Simulation summary

Au$_{5}$Ca (F$\bar{4}$3m) by DFT (PBEsol) => e-ph coupling constant 0.413, electronic mean free path ℓ at room temperature 8.382 nm
CoRuSc$_{2}$ (Fm$\bar{3}$m) by DFT (r2SCAN) => e-ph coupling constant 0.173, electronic mean free path ℓ at room temperature 19.50 nm
HfZrB4 (Immm) by DFT (r2SCAN) => e-ph coupling constant 0.130, electronic mean free path ℓ at room temperature 46.21 nm
GaZnIr$_{2}$ (Fm$\bar{3}$m) by DFT (r2SCAN) => e-ph coupling constant 0.122, electronic mean free path ℓ at room temperature 38.67 nm
NiRu$_{2}$ (I4/mmm) by DFT (r2SCAN) (remark: doubtful) => e-ph coupling constant 0.641
NbW$_{2}$TiC$_{2}$ (Pm), using the TiTa$_{2}$NbC$_{2}$ cell parameters by DFT (r2SCAN) => e-ph coupling constant 0.350, electronic mean free path ℓ at room temperature 6.940 nm
W2ZrTiN4 (Amm2, #38), with the lattice vectors of TiNbW2N4 by DFT (r2SCAN) (remark: doubtful) => e-ph coupling constant 0.103, electronic mean free path ℓ at room temperature 18.65 nm
TiSi2 (Cmcm), on the lattice of ZrSi2 by DFT (PBEsol) => e-ph coupling constant 0.217, electronic mean free path ℓ at room temperature 9.437 nm
SnInAgTi (Pmmm), using the ZrAgInSn cell parameters by DFT (r2SCAN) => e-ph coupling constant 0.460, electronic mean free path ℓ at room temperature 6.094 nm
MoTa$_{2}$CN$_{2}$ (Pm) by DFT (r2SCAN) => e-ph coupling constant 0.190, electronic mean free path ℓ at room temperature 16.50 nm
IrV$_{3}$ (Fm$\bar{3}$m) by DFT (PBEsol) => e-ph coupling constant 0.390, electronic mean free path ℓ at room temperature 5.811 nm
ScPtSn (F-43m) by DFT (r2SCAN) => e-ph coupling constant 0.436, electronic mean free path ℓ at room temperature 4.811 nm
MoVP$_{2}$ (Pmc2$_{1}$) by DFT (r2SCAN) => e-ph coupling constant 0.576, electronic mean free path ℓ at room temperature 2.549 nm
PtGe$_{2}$ (Pnnm) by DFT (r2SCAN) => e-ph coupling constant 0.470, electronic mean free path ℓ at room temperature 6.587 nm
Mg2Cu2Al (Immm), on the lattice of Mg2Pd2Al by DFT (r2SCAN) => e-ph coupling constant 0.371, electronic mean free path ℓ at room temperature 14.69 nm
AlCuRhSc (F$\bar{4}$3m) by DFT (r2SCAN) => e-ph coupling constant 0.440, electronic mean free path ℓ at room temperature 5.559 nm
CuAuSc (Cmcm), using the ScNiCu cell parameters by DFT (PBEsol) => e-ph coupling constant 0.277, electronic mean free path ℓ at room temperature 10.38 nm
ScAu2Al (Fm-3m) by DFT (PBEsol) (remark: doubtful: two programs disagree under PBEsol) => e-ph coupling constant 1.275 [lab value: electron–phonon coupling constant 0.77 (by McMillan's formula, inverted McMillan formula from Tc and the Debye temperature)]
ZrNbAl6 (C2/m) by DFT (r2SCAN) => e-ph coupling constant 0.186, electronic mean free path ℓ at room temperature 14.07 nm
AgLiMg$_{2}$ (Fm$\bar{3}$m), using the Mg$_{2}$PtAg cell parameters by DFT (PBEsol) => e-ph coupling constant 0.216, electronic mean free path ℓ at room temperature 24.27 nm
WV$_{6}$Ge (Pm$\bar{3}$) by DFT (r2SCAN) => e-ph coupling constant 0.475, electronic mean free path ℓ at room temperature 2.252 nm
Hf3ZrC4 (Pm-3m) by DFT (r2SCAN) => e-ph coupling constant 0.191, electronic mean free path ℓ at room temperature 22.34 nm
ZrTa3C4 (Pm-3m) by DFT (PBEsol) => e-ph coupling constant 0.684, electronic mean free path ℓ at room temperature 5.291 nm
W2MoAl (Ama2) by DFT (r2SCAN) => e-ph coupling constant 0.412, electronic mean free path ℓ at room temperature 5.836 nm